First-principles data

Q: What does r²SCAN give for Co2VMoO8 (C2/m)?
A: The maximum local spin moment is 2.740 μB.

Task: estimate the PBE+D3(BJ) result for Al4Te2SeS (P3m1).
Answer: density 3.700 g/cm³, mean nearest-neighbour (NN) spacing 2.517 angstrom, length of lattice vector a 3.857 angstrom, cell parameter along the c axis 16.52 angstrom and average nearest-neighbor distance at the 4-coordinate Al site 2.540 angstrom

Q: What does PBE+D3(BJ) give for SnZrS4 (P3m1)?
A: The density is 4.186 g/cm³, the mean nearest-neighbour (NN) spacing is 2.569 angstrom, the length of lattice vector a is 3.652 angstrom, the cell parameter along the c axis is 23.23 angstrom and the average nearest-neighbor distance at the 6-coordinate Zr site is 2.560 angstrom.

Q: What does PBE+U give for SmLaRh2Ni2 (Imm2) (with the lattice vectors of SmLaRh2Pt2)?
A: The magnetic moment is 1.0 μ_B/atom.

Q: What does HSE06 give for a freestanding sheet of germanium diselenide (GeSe2) (ε_biax = +3.2% in plane)?
A: The ionization potential (IP) is 6.5 eV.

Q: What does PET-MAD-S 1.6 (machine-learned potential) give for In4AlP5 (R3m)?
A: The bulk modulus B is 67 GPa.

Task: estimate the PBE result for AgCo2 (P-3m1) (with the lattice vectors of RhCo2).
Answer: magnetic moment 1.1 μ_B/atom

Q: What does r²SCAN give for In5P3As2 (Cm) (-1.5% uniaxial strain along [001], other dimensions held)?
A: The strain energy per atom is 2.312 meV/atom and the σ_uniaxial (tensile > 0) is -1.855 GPa.

Task: estimate the PBE result for CaMnPb2 (I4/mmm) (remark: not the ground state).
Answer: density 7.813 g/cm³, mean nearest-neighbour (NN) spacing 3.085 angstrom, length of lattice vector a 4.632 angstrom, cell parameter along the c axis 20.18 angstrom and average nearest-neighbor distance at the 12-coordinate Ca site 3.405 angstrom

Q: What does PBE give for InB3P4 (P-43m) (remark: without LO-TO splitting)?
A: The highest Γ-point phonon frequency is 636 cm-1.

Task: estimate the PBE result for IrPd2Ni5Si8 (Pm) (+0.75% [100] uniaxial strain).
Answer: DOS near EF (about ±0.4 eV) 0.308 states/eV per atom, strain energy per atom 0.355 meV/atom and σ_uniaxial (tensile > 0) 1.070 GPa

Experiment gives IrTe2 (C2/m) a = 19.945, b = 3.996, c = 5.313 Å (powder XRD, on the paper's own axes). Experiment gives IrTe2 (P-3m1) a density of 10.3 g/cm³ (X-ray density).
Task: estimate the PBE+D3(BJ) result for iridium ditelluride (IrTe2) (C2/m).
Answer: density 10.48 g/cm³, mean nearest-neighbour (NN) spacing 2.631 angstrom, length of lattice vector a 20.02 angstrom, unit-cell edge length b 4.025 angstrom, cell parameter along the c axis 5.276 angstrom and conventional-cell β 90.81 degrees